First-principles data

When MnS (space group P63/mmc) (at 2.5 GPa) is calculated with GGA-PBE, the net magnetization is 0.0 Bohr magnetons per atom.
When Na3CaLuSe4 (space group P-43m) is calculated with SevenNet-l3i5 (machine-learned potential), the incompressibility is 31 GPa.
When monoclinic ordered CuIn0.5Al0.5O2 (space group P2/m) is calculated with GGA-PBE, the lattice parameter a is 5.475 Å, the unit cell dimension b is 3.103 Å, the c is 6.043 Å, the density ρ is 5.665 g/cm³, the ⟨dNN⟩ is 1.910 Å and the conventional unit cell angle β is 108.1 deg.
When monoclinic ordered Ge2.5Si0.5N4 (space group Pm) (+2% (100) biaxial strain) is calculated with rev-vdW-DF2, the electron effective mass is 0.28 m0.
We ran DFT-LDA on rhombohedral Ni3Cu3Sn2 (space group R3m) (under an applied pressure of 1.5 GPa) and found that its DOS within ~0.2 eV of EF is 0.446 states/eV per atom.
When Mo6PbS8 Chevrel phase is calculated with MS2 (remark: doubtful: it includes the strain energy of another functional's geometry), the ΔEf is -0.7 eV per atom.
When h-BN (space group P63/mmc) (-1% uniaxial strain along [11-20]) is calculated with rev-vdW-DF2, the lattice parameter a is 2.511 Å, the c is 6.563 Å, the density ρ is 2.315 g/cm³, the ⟨dNN⟩ is 1.443 Å, the minimum first-shell distance around B is 1.443 Å and the first-shell B bond distance (max.) is 1.450 Å. As measured, unstrained BN (hexagonal, P63/mmc) has a = 2.51, c = 6.69 Å (293 K). As measured, unstrained BN (layered, graphite-like, P63/mmc) has a density of 2.25 g/cm³.
We ran GGA-PBE on rhombohedral RhCo4Ni2 (space group R3m) (-1.5% (0001) biaxial strain) and found that its relative change in the (0001) interplanar spacing is 0.861 %.
When trigonal AuSbAsBr (space group P3m1) (under an applied pressure of 2 GPa) is calculated with GGA-PBE, the lattice parameter a is 3.847 Å, the c is 22.53 Å, the density ρ is 8.167 g/cm³ and the ⟨dNN⟩ is 2.801 Å.
We ran GGA-PBEsol on tetragonal YScN2 (space group P4/mmm) and found that its incompressibility is 186 GPa.
We ran SevenNet-0 (machine-learned potential) on cubic perovskite NdCoO3 (space group Pm-3m) and found that its volume per atom is 11 Å^3/atom. Experimentally, it has a volume of 10.72 Å³/atom (diffraction).
We ran HSE06@PBE on cubic Cs2SnI6 (space group Fm-3m) ((110) biaxial strain, ε∥ = +1%, ε⊥ = 0) and found that its theoretical minimum direct band gap is 1.009 eV.
We ran GGA-PBEsol on tetragonal BiSe3 (space group P4/mmm) and found that its density ρ is 7.350 g/cm³, its ⟨dNN⟩ is 2.740 Å, its lattice parameter a is 2.987 Å, its c is 11.29 Å and its mean Bi-site bond distance (CN = 6) is 2.987 Å.
We ran r2SCAN meta-GGA on ThRh (space group Cmcm) and found that its DOS within ~0.2 eV of EF is 0.576 states/eV per atom, its Fermi velocity averaged over the Fermi surface is 6.061 10⁵ m/s, its G_Hill is 22.07 GPa, its Hill Young's modulus EH is 62.36 GPa, its Poisson's ratio (Voigt–Reuss–Hill average) is 0.413 and its longitudinal wave speed cL in a polycrystal is 3.523 km s⁻¹.
When trigonal AgCuSnBi (space group P3m1) is calculated with PET-OMat-S (machine-learned potential) (remark: without LO-TO splitting), the highest Γ-point phonon frequency is 173 cm-1.
We ran DFT-LDA on HfZr5N6 (space group C2/m) and found that its volume per atom is 12 Å^3/atom.
When a nanosheet of V2MoReS8 (uniaxial strain εyy = +4.5%, y in-plane and ⊥ shortest lattice vector) is calculated with r2SCAN meta-GGA, the DOS within ~0.2 eV of EF is 0.313 states/eV per atom.
When hexagonal YH3O3 is calculated with GGA-PBE, the harmonic average of the effective mass of holes over crystal directions is 1.062 m0.
We ran PBE0@PBE on rhombohedral ordered LiIn0.75Ga0.25Se2 (space group R3m) and found that its theoretical minimum direct band gap is 1.609 eV.
When Ba2ZrNbO6 (space group P4/mmm) (started as P4/mmm) is calculated with r2SCAN meta-GGA, the DOS within ~0.2 eV of EF is 0.234 states/eV per atom.
When Sn4GePb3 (space group Pm) is calculated with LAK (remark: doubtful: it includes the strain energy of another functional's geometry), the ΔEf is 0.1 eV per atom.
When orthorhombic GaBNSb (space group Pmm2) (under an applied pressure of 6 GPa) is calculated with rev-vdW-DF2, the volume per atom is 15 Å^3/atom.
We ran GGA-PBE on corundum-type Ti2O3 (space group R-3c) and found that its DOS at the Fermi level is 0.413 states/eV per atom.
We ran PET-OMAD-S (machine-learned potential) on orthorhombic Cu2ZnPbS4 (space group Pmn21) and found that its volume per atom is 20 Å^3/atom.